According to r2SCAN, cubic magnesium stannide (at 6 GPa) has an atomic volume of 23.1 Å³/atom. As measured, Mg2Sn (Fm-3m) at ambient pressure has a volume of 25.73 Å³/atom (diffraction). According to EAM (force field), Co3Ag2Cu (P3m1, No. 156) (ε_biax = +1.6% in the (0001) plane) has an atomic volume of 13.7 Å³/atom. According to PBE+U, EuAlF4Cl (Pmmn) has an a-axis lattice constant of 3.831 angstrom, a cell length b of 5.906 angstrom and a unit-cell edge length c of 9.697 angstrom. According to LDA, PtNiSi2 (Pmn21, No. 31) has an atomic volume of 13.3 Å³/atom. At the SevenNet-l3i5+D3(BJ) (machine-learned potential) level, Sc2GaAlO6 (Cm) shows an atomic volume of 11.1 Å³/atom. At the HSE06 level, Zr3VO8 (Pm-3m, No. 221) shows a largest atomic spin magnetic moment of 1.015 μB. At the PBEsol level, CuAl7 (Pmmm, No. 47) shows an a-axis lattice constant of 2.816 angstrom, a cell length b of 3.891 angstrom, a unit-cell edge length c of 11.30 angstrom, a density of 3.386 g/cc and a mean NN distance of 2.737 angstrom. According to PBEsol, CaZnO2 (P3m1) has a lowest zone-centre optic mode frequency (negative when imaginary) of 102.0 1/cm, an average high-frequency dielectric constant of 4.201 and a polarization-averaged long-wavelength refractive index of 2.050. According to PBE, Al7P2As5 (R3m, No. 160) (ε_biax = -0.5% in the (0001) plane) has an a-axis lattice constant of 3.988 angstrom, a unit-cell edge length c of 68.86 angstrom, a density of 3.285 g/cc, a mean NN distance of 2.432 angstrom, a minimum first-shell distance around P of 2.387 angstrom and a d_max from P to its first coordination shell of 2.421 angstrom. According to HSEsol, silicon disulfide (P42/mnm, No. 136) (remark: doubtful: the step to a band edge, which was taken from another method's bands, may not hold here) has a calculated band-gap energy of 0.00 eV. According to PBEsol, HfZrS4 (P21/c) has an atomic volume of 21.7 Å³/atom. At the r2SCAN level, ordered Ta0.5Nb0.5Ru3 (P4/mmm, No. 123) (+1.5% [100] uniaxial strain, lateral dimensions fixed) shows a density of electronic states g(E) within roughly 0.2 eV on either side of the Fermi level of 1.125 states/eV per atom and a tension-positive uniaxial stress of 6.004 GPa. According to MS2, Sr2TiPbO6 (Amm2, No. 38) has a harmonic average of the effective mass of holes over crystal directions of 1.243 mₑ. According to PBE+U, Ag4Cu3FeF12 (P-1, No. 2) has a largest atomic spin magnetic moment of 4.390 μB. At the PBEsol level, ZrNbN2 (P4/mmm, No. 123) shows a density of 7.913 g/cc, a mean NN distance of 2.232 angstrom, an a-axis lattice constant of 3.158 angstrom, a unit-cell edge length c of 4.465 angstrom and an average Nb-site bond length (6 nearest neighbors) of 2.233 angstrom. According to PBEsol, ZrVN2 (P-6m2) has a density of electronic states g(E) within roughly 0.2 eV on either side of the Fermi level of 0.509 states/eV per atom. According to PET-OMAD-S (machine-learned potential), Li2Ba2Cd3Sn3 (Cm, No. 8) has an atomic volume of 26.5 Å³/atom. At the r2SCANh level, ordered In0.5Ga0.5As (P3m1, No. 156) (ε_biax = -1.5% in the (0001) plane) shows a calculated band-gap energy of 0.34 eV. When unstrained In0.5Ga0.5As (alloy, F-43m) is measured, the band gap is 0.81 eV. At the r2SCAN+rVV10 level, ZrTi6N7 (R-3m, No. 166) (at 20 GPa) shows an atomic volume of 9.3 Å³/atom. At the revPBE level, Lu2Co3Si5 (Ibam, No. 72) shows a density of electronic states g(E) within roughly 0.4 eV on either side of the Fermi level of 0.497 states/eV per atom, a spin polarisation in the vicinity of the Fermi level of 1.22 % and a largest atomic spin magnetic moment of 0.281 μB. At the PBE level, YSc2In2N5 (R3m, No. 160) (ε_biax = +1.5% in the (0001) plane) shows an a-axis lattice constant of 3.379 angstrom, a unit-cell edge length c of 39.59 angstrom, a density of 6.091 g/cc, a mean NN distance of 2.332 angstrom, a minimum first-shell distance around Sc of 2.288 angstrom and a d_max from Sc to its first coordination shell of 2.348 angstrom. At the PBEsol level, PbSnOCl2 (Pmmn, No. 59) shows a harmonic average of the effective mass of holes over crystal directions of 0.910 mₑ. According to PBE, BaH2Cu3V2O10 (C2/m, No. 12) (ε_biax = +2% in the (010) plane) has a density of electronic states g(E) within roughly 0.4 eV on either side of the Fermi level of 0.406 states/eV per atom, an E(ε) − E(0) of 4.268 meV/atom and an avg. in-plane stress (+ = tension) of 2.506 GPa. At the revPBE level, cuprous selenide (Pn-3m, No. 224) shows a C11 of 42.92 GPa, a C12 of 40.42 GPa and a C44 of 0.26 GPa. At the PBE level, Y2NiTiO6 (P4/mmm, No. 123) (remark: not the ground state) shows an atomic volume of 11.3 Å³/atom. At the PBE level, HfTa2C3 (P-3m1, No. 164) shows a density of electronic states g(E) within roughly 0.2 eV on either side of the Fermi level of 0.269 states/eV per atom, an isotropically averaged Drude plasma energy of 6.047 eV, a basal-plane Drude plasma energy ħω_p of 6.141 eV, a free-carrier plasma energy in the c direction of 5.852 eV, a direction-averaged ρλ of 10.85 10⁻¹⁶ Ω m² and a ρλ figure of merit for basal-plane transport of 10.52 10⁻¹⁶ Ω m². At the PBE+D3(BJ) level, ordered MoS0.5SeTe0.5 (P3m1, No. 156) (ε_biax = -0.75% in the (0001) plane) shows an atomic volume of 19.8 Å³/atom. According to SCAN, Li2AuSn (F-43m, No. 216) (at 6 GPa) has an atomic volume of 15.3 Å³/atom. In the lab, Li2AuSn (F-43m) at ambient pressure shows a volume of 16.68 Å³/atom (diffraction). According to PBEsol, hexagonal close-packed nickel has an atomic volume of 10.4 Å³/atom. Measurements on Ni (Fm-3m) find a volume of 10.94 Å³/atom (diffraction). According to SCAN, tungsten has an atomic volume of 15.5 Å³/atom. In the lab, W (Im-3m) shows a volume of 15.85 Å³/atom (diffraction). At the r2SCAN level, NbTiN2 (P4/mmm, No. 123) shows a Debye temperature from elastic wave velocities of 747.5 K. According to r2SCAN, Ca6MgTl (R-3m, No. 166) has a density of electronic states g(E) within roughly 0.2 eV on either side of the Fermi level of 0.679 states/eV per atom.